We ran BEEF-vdW on Ga4P3Sb (Amm2) (remark: doubtful: the k-points may have missed a band edge, or a crossing of bands) and found that its calculated HOMO-LUMO gap is 0.122 eV. When orthorhombic In4CuLiP2S4 (Pmn21) is calculated with PET-OMat-S (machine-learned potential), the G_VRH is 24.37 GPa, the polycrystalline Young's modulus (Hill) is 63.18 GPa, the highest zone-center phonon frequency of the computed cell is 378.2 cm-1, the Poisson's ratio from the Hill-averaged bulk and shear moduli is 0.296, the polycrystalline longitudinal sound velocity is 4.477 km/s and the transverse wave speed cT in a polycrystalline solid is 2.410 km/s. When monoclinic Zr3Hf5S4 (Cm) is calculated with PET-OMat-S (machine-learned potential), the bulk modulus K is 123 GPa. We ran r²SCAN on the monoclinic CoBa2N2 (010) surface (C2/m) (slab thickness = 8.4 Å) (remark: doubtful: the cell isn't fully relaxed) and found that its electron work function is 2.47 eV. We ran vdW-DF3-opt2 on monoclinic NiY2Si2 (C2/m) and found that its calculated bandgap is 0.00 eV. When AgCuIn2Se4 (alloy, I-42d) is measured, the band gap is 1.14 eV (film, optical absorption). When the (100) surface of AgCuIn2Se4 (I-42m) (5.9 Å film) is calculated with HSE06, the calculated lowest direct band-gap energy E_dir is 1.308 eV. When Fe substituting for Cu in ZrNiCuAl (F-43m) (1 in 8) is calculated with HISS (remark: doubtful), the net spin magnetisation per cell is 5.401 Bohr magnetons and the largest atomic spin magnetic moment is 2.473 Bohr magnetons. We ran PBEsol on monoclinic Ta3Si5Ge (C2) and found that its volume per atom is 14.5 Å³ per atom. We ran SCAN on orthorhombic CdSO4 (Cmcm) and found that its calculated largest eigenvalue gap in the neighborhood of the Fermi level is 3.659 eV and its calculated HOMO-LUMO gap is 3.659 eV. When the (11-20) surface of SrHOCl (P63mc) (4.1 Å film) is calculated with PBEsol, the ionization potential is 6.18 eV. When tetragonal Ga5As2Sb3 (I-4m2) is calculated with HSE06, the calculated largest eigenvalue gap in the neighborhood of the Fermi level is 0.700 eV and the calculated HOMO-LUMO gap is 0.700 eV. When the (010) surface of La3Ni4Si2 (C2/m) (8.0 Å film) is calculated with HSE12, the density of states within about 0.2 eV of the Fermi energy is 0.569 states/eV per atom.